DFT results

Formula & Space group & Case & Theory & Remark & Result & observed \\
\hline
tetragonal ZrVAl & I4/mmm, no. 139 & - & DFT-r2SCAN & - & crystallographic density D_x 5.17 g/cm^3; atomisation energy per atom 4.92 eV atom⁻¹; density of states at the Fermi level 0.49 per eV per atom & - \\
Cs2KBi2Br9 & P-3m1 & - & r2SCAN+rVV10 & - & volume per atom 37.4 Å^3/atom & - \\
orthorhombic ZnPdPt2O6 & Cmmm, no. 65 & - & DFT-r2SCAN & - & bulk modulus B_0 216 GPa & - \\
monoclinic Ag3BiTe4 & C2/m, no. 12 & (001) facet & r2SCAN+rVV10 & - & workfunction 4.34 eV & - \\
monoclinic K3GaO3 & C2/m, no. 12 & - & DFT-r2SCAN & - & total magnetic moment per atom 0.00 μB per atom & - \\
hexagonal aluminium monoselenide (AlSe) & P63/mmc, no. 194 & - & the study of doping limits (r2SCAN+rVV10, against HSE06's band edges) & - & p-type dopability limit above the valence band edge -0.27 eV; n-type Fermi-level limit below E_C -0.92 eV & - \\
Gd3CuO6 & P-1 & - & r2SCAN+U+rVV10 & - & volume per atom 13.2 Å^3/atom & - \\
cubic Sc2InS4 & Fd-3m, no. 227 & - & DFT-r2SCAN & - & modulus of elasticity in shear 21 GPa; tensile modulus 55 GPa & - \\
Cu3AsSe4 & I-42m & (102) surface & RPBE & - & energy of oxygen adsorption with the revised Perdew–Burke–Ernzerhof (RPBE) functional 1.70 eV & - \\
CsAu3Ga2 & Pnma & - & DFT-r2SCAN & - & total magnetic moment per atom 0.00 μB per atom & - \\
chalcopyrite cadmium germanium diphosphide & I-42d, no. 122 & - & DFT-r2SCAN & - & high-frequency dielectric constant ε_∞ (r2SCAN) 10.80 & electronic permittivity = 9.85 (chalcopyrite) \\
Gd2Co7-type La2Ni7 & - & - & DFT-r2SCAN & - & volume per atom 14.7 Å^3/atom & La2Ni7 (P63/mmc): volume = 15.12 Å³/atom (diffraction) \\
hexagonal TiV2B6 & P6/mmm, no. 191 & - & DFT-r2SCAN & - & formation enthalpy -0.88 eV atom⁻¹ & - \\
monoclinic Ba2GeTe2S2 & P21/m, no. 11 & - & r2SCAN+rVV10 & - & computed band gap 1.15 eV & - \\
triclinic disilver dimolybdate & - & (010) facet & DFT-r2SCAN & - & surface energy per unit area 0.25 J m-2 & - \\
LaMoGe3 & P63/mmc & - & DFT-r2SCAN & - & formation enthalpy -0.51 eV atom⁻¹ & - \\
rhombohedral As3Se2 & R-3m, no. 166 & (01-15) facet & rev-vdW-DF2 & - & surface energy per unit area 0.28 J m-2 & - \\
monoclinic Zr2Nb2C3 & C2/m, no. 12 & - & DFT-r2SCAN & - & total magnetic moment per atom 0.00 μB per atom & - \\
GdV3O9 & P21/m & - & r2SCAN+rVV10 & - & volume per atom 10.8 Å^3/atom & - \\
triclinic HgNi8Co3(PO4)8 & P1, no. 1 & - & r2SCAN+U & - & crystallographic density D_x 4.60 g/cm^3; decomposition energy (negative if stable) 14 meV atom⁻¹ & - \\
Sc2H3As3O9 & Pnma & - & DD-RSH-CAM with spin-orbit coupling & - & computed DD-RSH-CAM minimum direct gap minus fundamental gap 0.00 eV & - \\
tetragonal CuHg2AlTe4 & I-42m, no. 121 & - & DFT-HSE06 & - & computed min. direct gap 0.98 eV; computed SOC-corrected band gap 0.71 eV & - \\
hexagonal Nb2Fe3Ir & P63/mmc, no. 194 & (0001) facet & RPBE & - & energy of hydrogen adsorption with the revised Perdew–Burke–Ernzerhof (RPBE) functional -0.729 eV & - \\
monoclinic ordered CdSiAs1.5P0.5 & C2, no. 5 & - & DD-RSH-CAM with spin-orbit coupling & - & computed DD-RSH-CAM minimum direct gap minus fundamental gap 0.00 eV & - \\
tetragonal DyCu4Al8 & I4/mmm, no. 139 & (100) facet & DFT-r2SCAN & on the Al side of (100), next to Al and Cu & r2SCAN activation energy for H2 dissociation from the gas phase 0.479 eV; r2SCAN dissociative adsorption energy of H2 (adjacent fragments) -0.43 eV; r²SCAN transition state energy for dissociative chemisorption of H2 0.48 eV & - \\
ferroelectric barium aluminum oxide & - & Cl interstitial defect & r2SCAN, against HSE06's band edges & - & acceptor CTL w.r.t. VBM 1.77 eV; energy separation between the deepest defect level and the nearest band edge 1.77 eV & - \\
hexagonal GdPt2Sn & P63/mmc, no. 194 & (10-13) facet & DFT-r2SCAN & - & workfunction 3.80 eV & - \\
Ba2Ag7 & R-3m & - & DFT-r2SCAN & - & total magnetic moment per atom 0.00 μB per atom & - \\
tetragonal FeCo4 & I4/m, no. 87 & (310) facet & RPBE & - & energy of hydrogen adsorption with the revised Perdew–Burke–Ernzerhof (RPBE) functional -0.41 eV; energy of chlorine adsorption with the revised Perdew–Burke–Ernzerhof (RPBE) functional -1.27 eV; ΔE_H* − ΔE_Cl* (RPBE) 0.86 eV & - \\
antifluorite dimagnesium germanide & - & - & DFT-r2SCAN & - & bulk modulus B_0 56 GPa & bulk modulus = 54.6 GPa (single crystal, from measured single-crystal elastic constants) \\
tetragonal barium dioxide & - & - & DFT-HSE06 & - & computed band gap 3.72 eV & - \\
monoclinic Ba12V4O19 & C2, no. 5 & - & DFT-r2SCAN & the magnetic order is undecided & total magnetic moment per atom 0.11 μB per atom & - \\